First-principles data

Crystal	Symmetry	System	Method	Result	measured
orthorhombic ordered BaHf$_{0.25}$Zr$_{0.25}$Ti$_{0.5}$O$_{3}$	Amm2, No. 38	-	PBEsol	calculated direct band gap 2.295 eV	-
orthorhombic WTiO$_{4}$	Pnc2, No. 30	-	PBEsol	unit-cell parameter a 4.946 angstrom; lattice parameter b 4.620 angstrom; lattice parameter c 5.626 angstrom; mass density 7.638 g/cc; average distance from each atom to its closest neighbor 1.944 angstrom	-
Ru2PtNi	P4/mmm	-1.2% uniaxial strain along [100]	r2SCAN+rVV10	DOS near E$_{F}$ (about ±0.2 eV) 1.579 states/eV per atom; average band velocity magnitude at E$_{F}$ 3.173 10⁵ m/s	-
CsCl-type ScCd	-	at p = 1 GPa	r²SCAN	elastic constant C$_{44}$ 65.97 GPa; ν$_{VRH}$ 0.292; longitudinal wave velocity of the polycrystalline aggregate 4.601 km s⁻¹; aggregate shear-wave velocity V$_{S}$ 2.495 km s⁻¹; Debye temperature (elastic) 298.0 K	-
rhombohedral ordered PbTe$_{0.5}$S$_{0.5}$	R$\bar{3}$m, No. 166	+3% (0001) biaxial strain	PBEsol	strain-induced change in total energy 11.26 meV atom⁻¹; mean in-plane stress σ$_{∥}$ (positive = tensile) 2.014 GPa	-
HfMoN2	P-3m1	-0.8% biaxial strain in the (11-20) plane	r²SCAN	cell volume per atom 10.8 Å^3/atom	-
rhombohedral ordered In$_{0.5}$Ga$_{0.5}$Se$_{0.5}$Te$_{0.5}$	R3m, No. 160	-2.4% (0001) biaxial strain	PBE+D3(BJ)	calculated bandgap energy 0.76 eV	-
monoclinic ScInGaN$_{3}$	Cm, No. 8	-	PET-OMAD-S (machine-learned potential)	cell volume per atom 13.6 Å^3/atom	-
wurtzite ZnSe	P63mc	-	LDA	cell volume per atom 21.5 Å^3/atom	volume 22.39 Å³/atom (diffraction)
HfO2	P42/nmc	-1% biaxial strain in the (001) plane	PBE	lowest ω$_{opt}$(Γ) (< 0 if imaginary) 72.39 1/cm; orientationally averaged electronic relative permittivity ε$_{r}$,∞ 5.015; static refractive index n(0) averaged over directions 2.239	unstrained HfO2 (phase not stated): electronic permittivity 4 (from refractive index squared), refractive index 1.95 (infrared)
ZrTi4N5	C2/m	-	PET-OMat-S (machine-learned potential)	cell volume per atom 10.2 Å^3/atom	-
rhombohedral ordered Ga$_{0.75}$Al$_{0.25}$As$_{0.5}$Sb$_{0.5}$	R3m, No. 160	+0.75% (0001) biaxial strain	SCAN	calculated bandgap energy 0.00 eV	-